Computed values

[r2SCAN+U] Ni6O11V2 (R-3, no. 148): atomic volume = 12 Å³ per atom
[DFT (PBE)] Mg2FeH6 (Fm-3m): atomic volume = 7 Å³ per atom; vs expt.: volume = 7.38 Å³/atom (diffraction)
[DFT (PBE)] Er3O3BrCl2 (C2/m): atomic volume = 21 Å³ per atom
[r2SCAN meta-GGA] NbNi6Al (P4/mmm): atomic volume = 11 Å³ per atom
[r2SCAN meta-GGA] Cr7Mo2N10 (P2/m, no. 10): atomic volume = 9 Å³ per atom
[r2SCAN meta-GGA] NaGeB3 (Pm): atomic volume = 12 Å³ per atom
[r2SCAN meta-GGA] CaCdO6Se2 (R-3, no. 148): atomic volume = 14 Å³ per atom
[r2SCAN meta-GGA] CK4O5 (P-1, no. 2): atomic volume = 18 Å³ per atom
[r2SCAN+D3] BiClHgS2 (Pnma, no. 62): atomic volume = 24 Å³ per atom
[r2SCAN meta-GGA] CoO(OH) (Fdd2): atomic volume = 7 Å³ per atom; vs expt.: CoO(OH) (P63/mmc): volume = 7.77 Å³/atom (diffraction)
[DFT-LDA] PSn3Zr5 (P63/mcm, no. 193): atomic volume = 20 Å³ per atom
[r2SCAN meta-GGA] Ti3CuP2 (P-4m2): atomic volume = 14 Å³ per atom
[r2SCAN+U] F6K3Ni (C2/m, no. 12): atomic volume = 16 Å³ per atom
[r2SCAN+U+rVV10] I6MnPt (R-3, no. 148): atomic volume = 33 Å³ per atom
[r2SCAN meta-GGA] dolomite-type B2BaO6Ti: atomic volume = 12 Å³ per atom; vs expt.: volume = 11.92 Å³/atom (diffraction)
[r2SCAN meta-GGA] CrNiRh (Cmmm, no. 65): atomic volume = 13 Å³ per atom
[DFT (PBE)] FeLi3N2 (Ibam, no. 72): atomic volume = 9 Å³ per atom
[r2SCAN+U] Cl6FeMn2 (C2/m, no. 12): atomic volume = 24 Å³ per atom
[r2SCAN meta-GGA] Ni3SiW2 (R-3m, no. 166): atomic volume = 12 Å³ per atom
[r2SCAN meta-GGA] CeCoSi (P4/nmm, no. 129), no spin: atomic volume = 18 Å³ per atom
[r2SCAN+U] CoNa4O4 (Cmcm, no. 63): atomic volume = 14 Å³ per atom
[r2SCAN meta-GGA] Li2MgO4Si (P2/c, no. 13): atomic volume = 8 Å³ per atom; vs expt.: Li2MgO4Si (P21/c): volume = 10.51 Å³/atom (diffraction)
[r2SCAN meta-GGA] LiAlSe2 (I-42d): atomic volume = 23 Å³ per atom
[r2SCAN meta-GGA] AgBaLaSe3 (Cmcm, no. 63): atomic volume = 29 Å³ per atom